First-principles data

LiAsSe2 (space group C2/m) was studied in DFT (PBEsol), where its formation energy equals -0.55 eV per atom.
Within rev-vdW-DF2, Ga4Tl4SSe7 (space group Pm) is found to have a shortest distance from S to its first shell of neighbours of 2.612 Å and a longest distance from S to its first shell of neighbours of 2.612 Å.
Within B3LYP, TiGeO4 (space group Cmmm) (-1% (100) biaxial strain) is found to have a calculated band gap of 3.11 eV.
Within GFN1-xTB (tight binding), Ag (space group Fm-3m) is found to have a shear modulus (Hill average) of 22.85 GPa, a Young's modulus (Hill average) of 64.21 GPa, an elastic constant C11 of 131.0 GPa, an elastic constant C12 of 103.0 GPa, an elastic constant C44 of 31.75 GPa and a Poisson's ratio (Hill average) of 0.405. Measurements on it find a shear modulus of 28 GPa (fcc), a Young's modulus of 82.7 GPa (fcc), a C11 of 120 GPa (fcc, single crystal, 298 K), a C12 of 93 GPa (cubic, single crystal, 298 K, adiabatic), a C44 of 46.1 GPa and a Poisson's ratio of 0.37 (fcc, annealed).